| Crystal | Space group | System | Functional | Remark | Result | experiment |
|---|---|---|---|---|---|---|
| Li2CdSiS4 | Pmn21 | - | r2SCAN | - | net moment 0.00 μB per atom | - |
| orthorhombic copper monosulfide | Cmcm | - | r2SCAN | - | volume 16.8 Å³ per atom | volume 16.71 Å³/atom (8 K, diffraction) |
| MoRe2B | Cmcm | compare: mixture | RPBE | - | volume in RPBE 12.86 Å³ per atom; formation energy in RPBE -0.258 eV per atom | - |
| K2Au3Si4O8 | P6/mmm | - | r2SCAN | - | energy of formation -2.19 eV per atom | - |
| ScAl3Te6(30-31) surface | P-31c | - | r2SCAN+rVV10 | may be polar | surface energy 0.40 J/m² | - |
| CaRuAl2 | Cmcm | - | r2SCANh | - | volume 19.9 Å³ per atom | - |
| NiGe2F6 | Pa-3 | - | r2SCAN+U | - | largest atomic moment 1.76 μB; magnetisation 0.00 T; lead of parallel spins over the best other order -1 meV per magnetic atom | - |
| NaBa24N8F23(100) surface | Cm | - | r2SCAN | - | surface energy 0.22 J/m² | - |
| Ag2AuSc3O6 | P-3m1 | - | r2SCAN | - | energy of formation -2.47 eV per atom | - |
| Ba2Cu2ThS5 | C2/m | - | HSE06 | - | theoretical least direct gap 1.83 eV; theoretical band gap with spin-orbit coupling 1.72 eV | band gap 1.86 eV (single crystal, single-crystal optical measurement) |
| Ag2Te3O8 | P-1 | - | r2SCAN | - | volume 14.6 Å³ per atom | - |
| PbIn2O4 | Pnma | - | HSE06 | - | theoretical least direct gap 3.42 eV; theoretical band gap with spin-orbit coupling 3.06 eV | - |
| langasite-type CTGS | - | - | r2SCAN | - | shear modulus 41 GPa; Young's modulus 110 GPa | - |
| TlPO4 | Cmcm | - | r2SCAN+rVV10 | - | volume 12.9 Å³ per atom | volume 12.73 Å³/atom (diffraction) |
| ZnHfTe | P4/nmm | - | PBEsol | - | bulk modulus 93 GPa | - |
| Ba4Ni3Cr(P2O7)4 | P1 | - | r2SCANh | - | band gap by r2SCANh 1.96 eV | - |